DFT results

Formula & Symmetry & System & Theory & Remark & Result & experiment \\
\hline
fcc krypton & - & - & DFT-LDA & - & average electron effective mass 0.46 m₀ & electron mass 0.5 m_e (solid, from Wannier series of methyl iodide impurity, impurity absorption spectra) \\
CrFe5Al2 & I4/mmm & - & GGA-PBEsol & - & second-order elastic constant C$_{13}$ 179.8 GPa; second-order elastic constant C$_{33}$ 316.3 GPa; second-order elastic constant C$_{44}$ 158.2 GPa; maximum spin magnetic moment on a single atom 2.271 μ_B; ν (Hill average) 0.277; aggregate compressional wave velocity V$_P$ 7.192 km/s & - \\
Ti$_4$RuCo$_4$Ni & P4/mmm, no. 123 & (001) biaxial strain, ε = +0.75% & PET-OMat-S (machine-learned potential) & - & mean atomic volume 13.1 Å³/atom & - \\
ordered Y$_2$Hf$_{0.5}$Zr$_{1.5}$O$_7$ & R$\bar{3}$m, no. 166 & biaxially strained by +3% in the (0001) plane, cell otherwise fixed & r²SCAN & doubtful & strain-induced change in total energy 27.34 meV atom⁻¹ & - \\
cadmium diarsenide & I4$_1$22, no. 98 & (100) biaxial strain, ε = +1.6% & HSEsol & - & calculated electronic band gap 0.70 eV & unstrained CdAs2 (I4122): band gap 1.0 eV (approximate value, crystalline) \\
Co$_3$Ga$_2$Ge & Cmmm, no. 65 & ferromagnetic & GGA-PBEsol & - & net magnetization 0.24 μB/atom & - \\
V8CrW & C2/m & - & HSE & doubtful: it relaxed to a cell whose proportions differ from the given one's by over 8% & density of electronic states g(E) within roughly 0.2 eV on either side of the Fermi level 0.850 states/eV per atom & - \\
PbCuPt$_2$O$_6$ & Cmmm, no. 65 & - & DFT-LDA & doubtful: the average over energy may be far from the value at the Fermi level itself, and can even change the other way & density of electronic states g(E) within roughly 0.2 eV on either side of the Fermi level 0.619 states/eV per atom & - \\
Ta$_3$CoAu$_2$Zn$_6$ & Cmmm, no. 65 & - & GGA-PBEsol & not the ground state & bulk modulus B$_0$ 159 GPa & - \\
Cu$_6$Pb & R$\bar{3}$m, no. 166 & - & r2SCAN+SOC & - & density of electronic states g(E) within roughly 0.2 eV on either side of the Fermi level 0.296 states/eV per atom & - \\
BaGe$_2$As$_2$ & P4$_2$mc, no. 105 & shear strain of +4.5% between the [001] and [100] directions & PET-OMAD-S (machine-learned potential) & - & strain-induced change in total energy 4.607 meV atom⁻¹; shear component of the stress tensor 1.257 GPa & - \\
C$_6$H$_8$N$_2$O$_2$Se & P2$_1$/c, no. 14 & - & vdW-DF-C09 & - & average electron effective mass 1.48 m₀ & - \\
Zr4Ti4Ag3Au & I4mm & - & GGA-PBEsol & - & density of electronic states g(E) within roughly 0.4 eV on either side of the Fermi level 0.887 states/eV per atom & - \\
K2NbVS4 & P-6m2 & - & GGA-PBEsol & - & lowest q = 0 optical phonon frequency ν$_{opt}$ (minus sign if imaginary) 56.43 cm^-1 & - \\
ordered Cd$_{0.75}$Mg$_{0.25}$S$_{0.5}$Te$_{0.5}$ & R3m, no. 160 & - & r²SCAN & - & heat of formation -0.79 eV atom⁻¹ & - \\
L10 AuCu & P4/mmm, no. 123 & ε_[110] = +1.6%, uniaxial & r²SCAN & - & unit-cell parameter a 2.883 Å; length of lattice vector c 3.492 Å; density ρ 14.90 g/cm3; mean nearest-neighbour distance 2.684 Å; shortest Cu–neighbor distance in the first coordination shell 2.684 Å; largest Cu–ligand distance in the first coordination shell 2.883 Å & unstrained AuCu (tetra-auricupride, P4/mmm): density 15.03 g/cm³; unstrained AuCu (P4/mmm): a = 2.8, c = 3.67 Å (diffraction) \\
NiSbSn & R$\bar{3}$m, no. 166 & (0001) biaxial strain, ε = -1.5% & r²SCAN & - & calculated electronic band gap 0.00 eV & - \\
Fe$_{11}$Si$_5$ & Pm$\bar{3}$m, no. 221 & - & MS-PBEl & - & density of electronic states g(E) within roughly 0.4 eV on either side of the Fermi level 0.579 states/eV per atom; DOS spin polarization near E$_F$ 65.13 %; maximum spin magnetic moment on a single atom 2.771 μ_B & - \\
NiAuAg$_4$ & P4/mmm, no. 123 & - & PET-OMat-S (machine-learned potential) & - & lowest q = 0 optical phonon frequency ν$_{opt}$ (minus sign if imaginary) 64.16 cm^-1 & - \\
HfTi2PdNi3P4 & Pm & - & optB88-vdW & - & density of electronic states g(E) within roughly 0.4 eV on either side of the Fermi level 0.382 states/eV per atom & - \\
SrFeBi$_2$O$_6$ & R3, no. 146 & - & PBEsol+DMFT & - & maximum dynamically screened moment of a d shell in the paramagnetic state 4.699 μ_B; largest instantaneous d-shell magnetic moment 4.729 μ_B & - \\
Ba$_5$AuZn$_4$ & P4/mmm, no. 123 & +1.5% axial strain along [100] at fixed cross-section & r2SCAN+rVV10+SOC & - & density of electronic states g(E) within roughly 0.2 eV on either side of the Fermi level 0.863 states/eV per atom & - \\
monoclinic FeNbO4 & P2/c & -1% biaxial strain in the (001) plane & r²SCAN & - & harmonic average of the effective mass of holes over crystal directions 1.523 m₀; maximum spin magnetic moment on a single atom 4.125 μ_B; strain-induced change in total energy 2.452 meV atom⁻¹; average in-plane normal stress (+ tensile, − compressive) -3.358 GPa & - \\
Hf3Ti2In3 & Immm & +3.6% shear strain between [001] and [100] & r²SCAN & - & mean nearest-neighbour distance 2.950 Å; shortest Hf–neighbor distance in the first coordination shell 2.991 Å; largest Hf–ligand distance in the first coordination shell 3.261 Å & - \\